DFT results

[r2SCAN] MgZnMo2N4 (P-3m1), -3.6% uniaxial strain along [0001], other dimensions held: nearest-neighbor distance averaged over all atoms = 2.115 Å, distance from molybdenum to the closest atom in its first coordination shell = 2.103 Å, longest Mo bond length in the first coordination shell = 2.113 Å
[LDA] MgAg2SiSe4 (I-42m): volume = 24 Å3/atom
[PET-OMat-S (machine-learned potential)] Fe₂CoNi₅ (Pmmm): G_Hill = 95.31 GPa, Hill-averaged Young's modulus = 241.9 GPa, polycrystalline Poisson's ratio ν (Hill average) = 0.269, polycrystalline P-wave velocity = 5.870 km/s, transverse sound velocity vt of the polycrystalline aggregate = 3.299 km/s, Debye temperature derived from elastic moduli = 491.4 K
[BLYP] Ru2Ge3 (R-3c), +0.5% biaxial strain in the (10-10) plane (remark: doubtful: the gap is so narrow that the bands may be crossed or inverted): calculated smallest direct gap = 0.275 eV [measured: unstrained Ru2Ge3 (high-temperature, P-4c2): band gap = 0.34 eV (thermal gap)]
[r2SCAN] Bi2Sb4O8BrCl (I4/mmm): calculated smallest direct gap = 1.978 eV
[PET-MAD-S 1.6 (machine-learned potential)] Sn2Te5 (C2/m): E_form = -0.1 eV per atom
[LDA] Au: volume = 17 Å3/atom [measured: volume = 16.88 Å³/atom (293 K, diffraction)]
[r2SCAN] Ba2SrBr6 (P-62m): volume = 33 Å3/atom
[HSE06] RhCu₇ (Fm3̄m), (001) biaxial strain, ε = +1%: density of states within about 0.2 eV of the Fermi energy = 0.309 states/eV per atom, energy relative to the unstrained structure = 0.713 meV atom⁻¹, mean in-plane stress σ∥ (positive = tensile) = 1.028 GPa
[GW (G0W0 from PBEsol)] CsAgS₃ (C2/c): calculated electronic band gap = 2.7 eV
[PET-OMAD-S (machine-learned potential)] Ba₃In₂Ge₄ (C2/m): bulk elastic modulus = 40 GPa
[PBEsol] In₂CuMnS₄ (Amm2): density of states within about 0.4 eV of the Fermi energy = 0.357 states/eV per atom, spin polarization around the Fermi energy = -68.63 %, max. atomic spin moment ms = 3.790 μ_B, energy difference ΔE with respect to the I4̄2m ordered configuration = 5.246 meV atom⁻¹
[LAK] CrFe3 (R-3m) (remark: doubtful): density of states within about 0.2 eV of the Fermi energy = 0.681 states/eV per atom, ⟨vF⟩ = 3.162 10⁵ m/s, spin polarization around the Fermi energy = 25.60 %, max. atomic spin moment ms = 2.588 μ_B
[HSE06] Li₃CuI₄ (Amm2): calculated electronic band gap = 3.8 eV
[MS-PBEl] NiPdHg₂ (P4/mmm): density of states within about 0.2 eV of the Fermi energy = 0.352 states/eV per atom
[LDA] Cr3P4 (Immm) (remark: doubtful: it includes the strain energy of another functional's geometry): E_form = -0.4 eV per atom
[BLYP] Sr4In2C (I41/amd): density of states within about 0.4 eV of the Fermi energy = 0.948 states/eV per atom
[WC] rosiaite (PbSb₂O₆): calculated electronic band gap = 1.7 eV [measured: optical gap = 3.54 eV (taking the edge as indirect, at an unstated temperature, by diffuse reflectance, on a powder)]
[MACE-MPA-0 (machine-learned potential)] La₂RhAl₄Ge₂ (I4/mmm): bulk elastic modulus = 87 GPa
[HSE06@PBE] Rb₂AgBiBr₆ (Fm3̄m), uniaxial strain ε = -1% along [111]: calculated electronic band gap = 2.1 eV
[vdW-DF2] 2H-WS2 (P63/mmc): elastic stiffness coefficient c33 = 45.59 GPa, elastic stiffness coefficient c44 = 9.00 GPa, polycrystalline Poisson's ratio ν (Hill average) = 0.255
[HSE12s] CdSnS (P3m1), +2.4% biaxial strain in the (0001) plane, other dimensions held: calculated electronic band gap = 0.0 eV
[r²SCAN+D3(BJ)] ordered W₀.₇₅Mo₀.₂₅S₁.₇₅Te₀.₂₅ (P3m1): E_form = -0.9 eV per atom
[PBEsol] As₅P, sheet, isotropic in-plane strain of +3% (remark: doubtful: the gap is so narrow that the bands may be inverted): CBM effective mass = 0.14 m_e
[WC] PdAuCu₃In (P3m1) (remark: doubtful: it includes the strain energy of another functional's geometry): E_form = -0.1 eV per atom
[rev-vdW-DF2] C₁₄H₄S₁₂ (P2₁) (remark: doubtful): CBM effective mass = 3.17 m_e
[r2SCAN] Ba4CuAuAs2 (P4/mmm): E_form = -0.9 eV per atom
[r2SCAN] Sr₂PdGa₃ (Fmmm): lattice parameter along the a axis = 8.849 Å, unit cell dimension b = 9.223 Å, lattice parameter c = 14.88 Å, mass density = 5.368 g/cc, nearest-neighbor distance averaged over all atoms = 2.777 Å
[r2SCAN] BaLuTe2H (P4/mmm): calculated smallest direct gap = 1.236 eV
[PBEsol] CsRbSrH₄ (Cmcm), with the lattice vectors of CsRbCaH₄: nearest-neighbor distance averaged over all atoms = 2.456 Å, average nearest-neighbor distance at the 6-coordinate Sr site = 2.305 Å
[r2SCAN] Hg3Zn5S6Te2 (P3m1), +1% uniaxial strain along [0001]: energy relative to the unstrained structure = 0.703 meV atom⁻¹, uniaxial stress (tension positive) = 0.920 GPa
[PET-OMat-S (machine-learned potential)] BaCu2BiSb (Pmmn): E_form = -0.4 eV per atom